First-principles data

r²SCAN predicts that alpha-LiPrW2O8 has a B0 of 83 GPa.
r²SCAN gives tetragonal Ca5Cu (space group P4/mmm, tetragonal) an interstitial electron count per f.u. of 0.21.
r²SCAN gives Li2Mg6Au (space group P-3m1) an interband part of Im ε(ω) at a photon energy of 0.5 eV of 52, an interband part of Im ε(ω) at a photon energy of 0.75 eV of 23, an interband part of Im ε(ω) at a photon energy of 1 eV of 19, an interband part of Im ε(ω) at a photon energy of 1.25 eV of 22, an interband part of Im ε(ω) at a photon energy of 1.5 eV of 28 and an interband part of Im ε(ω) at a photon energy of 2 eV of 19.
r²SCAN gives monoclinic ScCuZn3 (space group P21/m, monoclinic) a real relative permittivity (n² − k²) at 633 nm of -6.3 and an ε″(633 nm) of 18.
r²SCAN gives hexagonal Hf3Pd2CuAl3 (space group P-62m, hexagonal) an interband part of Im ε(ω) at a photon energy of 3 eV of 13 and an interband part of Im ε(ω) at a photon energy of 5 eV of 9.8.
r2SCAN + SOC gives monoclinic CaZnTeO5 (space group C2/c, monoclinic) a spin-orbit-induced spin splitting in the valence band of 0.00 meV, a spin-splitting coefficient αVB of 0.00 eV Å, a conduction-band spin splitting Δc of 0.00 meV and a k-linear conduction-band spin-splitting coefficient of 0.00 eV Å.
r²SCAN gives tetragonal BaCaAu2 (space group P4/mmm, tetragonal) a σ_abs/V for a small spherical nanoparticle in water at λ = 400–700 nm of 29 μm²/μm³ and a σ_abs/V for a small spherical nanoparticle in water at λ = 700–1350 nm of 10 μm²/μm³.
r²SCAN gives rhombohedral YRh2PdGa4 (space group R-3m, rhombohedral) a spectral width of the hyperbolic regime of 0.00 eV and an average interband ε₂ between 800 and 2500 nm of 41.
r²SCAN gives tetragonal Ni9InAl2 (space group P4/mmm, tetragonal) a calculated energy gap of 0.0 eV.
r²SCAN gives InAsO4 (space group Pnma) a Bader volume averaged over In sites of 11.9 Å^3, a Bader volume averaged over As sites of 7.7 Å^3 and a Bader volume averaged over O sites of 15.2 Å^3.
r2SCAN+rVV10 gives orthorhombic La4SnBiN (space group Cmcm, orthorhombic) a ρλ figure of merit along the worst transport axis of 72.1 ×10⁻¹⁶ Ω m² and a current spin polarization of 10 %.
r2SCAN+rVV10 gives monoclinic Na3La2NpSe6 (space group C2/m, monoclinic) a me* (3° from [100]) of 0.56 m_0, an effective electron mass in the b direction of 0.57 m_0 and a conduction-band effective mass at 3° from the normal to the (001) plane of 0.65 m_0.
r²SCAN predicts that tetragonal CrNiIr6 (space group P4/mmm, tetragonal) has a Bader volume averaged over Cr sites of 8.7 Å^3, a Bader volume averaged over Ni sites of 9.5 Å^3 and a Bader volume averaged over Ir sites of 15.2 Å^3.
r²SCAN gives monoclinic GaPO2S2 (space group C2, monoclinic) a ΔEf of -1.3 eV/atom.
r2SCAN+U gives monoclinic RbNp2F8 (space group C2/m, monoclinic) a closest Np–F contact distance of 2.32 Å and a closest Rb–F contact distance of 2.89 Å.
r²SCAN gives tetragonal V3RhAu (space group I4mm, tetragonal) a mean atoms-in-molecules (AIM) charge on V of 0.51 e, a mean atoms-in-molecules (AIM) charge on Rh of -0.77 e and a mean atoms-in-molecules (AIM) charge on Au of -0.76 e.
r²SCAN gives tetragonal Mn2Zn (space group I4/mmm, tetragonal) an interband part of Im ε(ω) at a photon energy of 3 eV of 11 and an interband part of Im ε(ω) at a photon energy of 5 eV of 8.1.
r²SCAN gives V2Ni9Zn (space group P4/mmm) a mean atomic volume of 11 Å³/atom.
r²SCAN gives hexagonal VCoIr (space group P63/mmc, hexagonal) an unsigned quadrupole coupling constant (QCC) of Co of 52.3 MHz and a highest nuclear quadrupole resonance frequency of cobalt of 11.2 MHz.
r²SCAN predicts that monoclinic Hf5NbC5 (space group C2/m, monoclinic) has a single-crystal elastic constant C44 of 148 GPa, a single-crystal elastic constant C55 of 161 GPa, a single-crystal elastic constant C66 of 149 GPa, a single-crystal elastic constant C15 of -3.9 GPa, a single-crystal elastic constant C25 of 2.1 GPa and a single-crystal elastic constant C35 of 2.7 GPa.
r²SCAN gives LaYGe2 (space group Pmc21) an ωp of 3.14 eV, a r.m.s. Fermi speed of 4.23 ×10⁵ m/s, a resistivity–mean free path product (ρλ) of 21.8 ×10⁻¹⁶ Ω m², a min. plasma freq. of 2.13 eV, a maximum plasma frequency of 4.43 eV and a best-axis ρλ of 11.3 ×10⁻¹⁶ Ω m².
r2SCAN + SOC gives TiF4 (space group C2/c) a spin-orbit-induced spin splitting in the valence band of 0.00 meV, a spin-splitting coefficient αVB of 0.00 eV Å, a conduction-band spin splitting Δc of 0.00 meV and a k-linear conduction-band spin-splitting coefficient of 0.00 eV Å.
r²SCAN gives orthorhombic Na3RhH4 (space group Cmcm, orthorhombic) a density of states effective mass for electrons of 0.82 m_0, a conduction band effective density of states Nc at 300 K of 1.9e+19 cm⁻³, an energy separation between the two lowest conduction bands of 0.17 eV, a valence-band hole effective mass of 0.92 m_0, a mh* (DOS) of 8.2 m_0 and an effective DOS Nv (T = 300 K) of 5.9e+20 cm⁻³.
r2SCAN+rVV10 predicts that monoclinic HfTi4Te8 (space group C2, monoclinic) has an electron occupation of the 5d subshell per hafnium atom of 2.9, an electron occupation of the 3d subshell per titanium atom of 2.8, an occupied Ti 3d band centre relative to EF of -2.17 eV, an electron occupation of the 5s subshell per tellurium atom of 1.8, an occupied Te 5s band centre relative to EF of -11.64 eV and an electron occupation of the 5p subshell per tellurium atom of 4.5.
r2SCAN+rVV10 gives triclinic C13H15N5O2S (space group P-1, triclinic) a mean atoms-in-molecules (AIM) charge on C of 0.45 e, a mean atoms-in-molecules (AIM) charge on H of 0.14 e, a mean atoms-in-molecules (AIM) charge on O of -1.20 e, a mean atoms-in-molecules (AIM) charge on N of -1.10 e and a mean atoms-in-molecules (AIM) charge on S of 0.06 e.
r2SCAN+U+rVV10 gives monoclinic Mn(SO4)2 (space group C2/m, monoclinic) a Mn-site Vzz of -1.91 ×10²¹ V/m², an EFG asymmetry parameter η at the Mn site of 0.24, an unsigned quadrupole coupling constant (QCC) of Mn of 15.3 MHz, a highest nuclear quadrupole resonance frequency of manganese of 4.53 MHz, a S-site Vzz of -5.16 ×10²¹ V/m² and an EFG asymmetry parameter η at the S site of 0.00.
r²SCAN predicts that monoclinic Ba3Mg2Zn4 (space group C2/m, monoclinic) has an interband part of Im ε(ω) at a photon energy of 0.5 eV of 76, an interband part of Im ε(ω) at a photon energy of 0.75 eV of 56, an interband part of Im ε(ω) at a photon energy of 1 eV of 35, an interband part of Im ε(ω) at a photon energy of 1.25 eV of 21, an interband part of Im ε(ω) at a photon energy of 1.5 eV of 13 and an interband part of Im ε(ω) at a photon energy of 2 eV of 7.6.
r2SCAN+rVV10 gives CH6MnN10 (space group P21/c) a hole effective mass along the a axis of 2.6 m_0, a mh* (⊥ ab plane) of 34 m_0 and a hole mass along the b-axis of 44 m_0.
r²SCAN gives Ba6Pt2AuN (space group R3) an electron occupation of the 5p subshell per barium atom of 6.0, an occupied Ba 5p band centre relative to EF of -13.99 eV, an electron occupation of the 5d subshell per platinum atom of 9.5, an occupied Pt 5d band centre relative to EF of -2.85 eV, an electron occupation of the 5d subshell per gold atom of 9.9 and an occupied Au 5d band centre relative to EF of -4.56 eV.
r2SCAN+rVV10 gives 1T-VS2 (space group P-3m1) an ωp of 0.60 eV, a r.m.s. Fermi speed of 1.78 ×10⁵ m/s, a resistivity–mean free path product (ρλ) of 335 ×10⁻¹⁶ Ω m², a min. plasma freq. of 0.30 eV, a maximum plasma frequency of 0.70 eV and a best-axis ρλ of 253 ×10⁻¹⁶ Ω m².
r²SCAN gives YPt2ZnGa2 (space group P-3m1) a mean atomic volume of 18 Å³/atom.
r2SCAN+U predicts that orthorhombic FePO4 (space group Cmcm, orthorhombic) has a max. atomic-sphere spin moment ms of 3.98 μ_B, a splitting between spin-up and spin-down bands averaged over the top 1 eV of filled states of 0.031 eV, a mean spin-splitting energy over the first 1 eV of the unoccupied bands of 0.004 eV and an energy of the lowest competing magnetic order relative to the lowest altermagnetic order of 2.6 meV per magnetic atom. Measurements on FePO4 (Pnma) find an ordered moment of 4.15 μB (for Fe, at 2 K, by neutron diffraction, on a powder).